{"formula": "trigonal ordered PbZnS1.75Se0.25", "sg": "P3m1", "xc": "r2SCAN+rVV10", "volume per atom [A^3/atom]": 26.1}
{"formula": "orthorhombic Cu6GaSb", "sg": "Pmm2", "xc": "DFT-LDA", "volume per atom [A^3/atom]": 12.9}
{"formula": "monoclinic C2H8FN4O4P", "sg": "Cc", "case": "-1% uniaxial strain along [001]", "experimental value": "unstrained C2H8FN4O4P (Cc): volume 9.40 Å³/atom (120 K, diffraction)", "xc": "r2SCAN+D3(BJ)", "volume per atom [A^3/atom]": 9.0}
{"formula": "Ca2Au5Al2", "sg": "P4/mmm", "case": "+0.5% biaxial strain in the (100) plane", "xc": "DFT (r2SCAN)", "volume per atom [A^3/atom]": 20.4}
{"formula": "Zr2W3TiC6", "sg": "P4mm", "case": "+1% biaxial strain in the (100) plane", "xc": "PET-OMat-S (machine-learned potential)", "volume per atom [A^3/atom]": 11.4}
{"formula": "monoclinic Fe2PdPtTe8", "sg": "C2/m", "case": "-1% biaxial strain in the (001) plane", "xc": "DFT (r2SCAN)", "remark": "doubtful: the run may have ended in a false, metastable or unconverged electronic or spin state", "volume per atom [A^3/atom]": 24.8}
{"formula": "orthorhombic SrMnNiGe2", "sg": "F222", "case": "F222 order", "xc": "DFT (PBEsol)", "remark": "doubtful", "volume per atom [A^3/atom]": 17.7}
{"formula": "monoclinic Cs4IrS4", "sg": "C2/m", "xc": "DFT (PBEsol)", "remark": "not the ground state", "volume per atom [A^3/atom]": 34.2}
{"formula": "trigonal CsTlTaCl6", "sg": "P3m1", "case": "-3% biaxial strain in the (0001) plane", "xc": "DFT (PBEsol)", "volume per atom [A^3/atom]": 27.0}
{"formula": "hexagonal HfNiAl", "sg": "P-62m", "case": "-2.4% uniaxial strain along [1-100]", "xc": "DFT (PBEsol)", "volume per atom [A^3/atom]": 15.2}
{"formula": "wurtz-kesterite Cu2ZnSiS4", "case": "-1.5% uniaxial strain along [100]", "experimental value": "unstrained Cu2ZnSiS4 (Pmn21): volume 18.26 Å³/atom (296 K, diffraction)", "xc": "DFT (PBEsol)", "volume per atom [A^3/atom]": 17.5}
{"formula": "orthorhombic Na2SiSe3", "sg": "Cmc2_1", "case": "+1% biaxial strain in the (001) plane", "xc": "hybrid DFT (HSE06)", "volume per atom [A^3/atom]": 28.3}
{"formula": "tetragonal HfMn2As2", "sg": "I4/mmm", "case": "-0.5% biaxial strain in the (110) plane", "xc": "DFT (PBEsol)", "volume per atom [A^3/atom]": 14.5}
{"formula": "monoclinic Ag9Cu3Sn4", "sg": "Pm", "xc": "SevenNet-0 (machine-learned potential)", "volume per atom [A^3/atom]": 18.2}
{"formula": "monoclinic BaPd2P2", "sg": "C2/m", "case": "at 3 GPa", "xc": "DFT (PBEsol)", "volume per atom [A^3/atom]": 18.2}
{"formula": "delafossite AgAlO2", "sg": "R-3m", "experimental value": "AgAlO2 (P63/mmc): volume 11.09 Å³/atom (diffraction)", "xc": "r2SCAN+D3(BJ)", "volume per atom [A^3/atom]": 10.9}
{"formula": "rhombohedral WTlF6", "sg": "R-3", "xc": "MS-B86bl", "volume per atom [A^3/atom]": 27.4}
{"formula": "monoclinic BaHfSb2O8", "sg": "C2/m", "case": "-0.75% biaxial strain in the (001) plane", "xc": "DFT (r2SCAN)", "volume per atom [A^3/atom]": 16.8}
{"formula": "monoclinic RhCo6", "sg": "C2/m", "case": "+0.5% biaxial strain in the (001) plane", "xc": "DFT (PBEsol)", "volume per atom [A^3/atom]": 11.0}
{"formula": "monoclinic ordered SnS1.5Se0.5", "sg": "Cm", "xc": "DFT-LDA", "volume per atom [A^3/atom]": 22.3}
{"formula": "tetragonal YSc2InN", "sg": "P4/mmm", "xc": "SevenNet-0 (machine-learned potential)", "volume per atom [A^3/atom]": 19.7}
{"formula": "rhombohedral LaCrH6", "sg": "R-3m", "xc": "DFT (r2SCAN)", "volume per atom [A^3/atom]": 9.6}
{"formula": "monoclinic C4O2S4", "sg": "P2_1/c", "experimental value": "volume 17.27 Å³/atom (293 K, diffraction)", "xc": "r2SCAN+D3(BJ)", "volume per atom [A^3/atom]": 16.7}
{"formula": "cubic Rb2AgBiBr6", "sg": "Fm-3m", "case": "-2% uniaxial strain along [111]", "xc": "DFT (PBEsol)", "volume per atom [A^3/atom]": 34.5}
{"formula": "K2ZrTiO6", "sg": "Cm", "xc": "hybrid DFT (HSE06)", "volume per atom [A^3/atom]": 13.4}
{"formula": "C4H11NO2", "sg": "P21/c", "experimental value": "volume 7.95 Å³/atom (200 K, diffraction)", "xc": "CHGNet 0.3.0+D3(BJ) (machine-learned potential)", "volume per atom [A^3/atom]": 7.3}
{"formula": "Fe2Co", "sg": "Cmcm", "xc": "DFT (r2SCAN)", "volume per atom [A^3/atom]": 11.4}
{"formula": "rhombohedral KCN", "sg": "R3m", "case": "at 5 GPa", "xc": "DFT-LDA", "volume per atom [A^3/atom]": 14.9}
{"formula": "monoclinic InGaO3", "sg": "C2/c", "experimental value": "InGaO3 (P63/mmc): volume 11.42 Å³/atom (diffraction)", "xc": "SevenNet-l3i5 (machine-learned potential)", "volume per atom [A^3/atom]": 12.8}
{"formula": "Au2Cu2SnBi", "sg": "Fmm2", "xc": "PET-OMat-S (machine-learned potential)", "volume per atom [A^3/atom]": 19.7}
{"formula": "In3NbP2Cl2", "sg": "Fmm2", "xc": "DFT-LDA", "volume per atom [A^3/atom]": 22.6}
{"formula": "Pt2Ni2AgRu3", "sg": "I4mm", "xc": "hybrid DFT (HSE06)", "volume per atom [A^3/atom]": 13.5}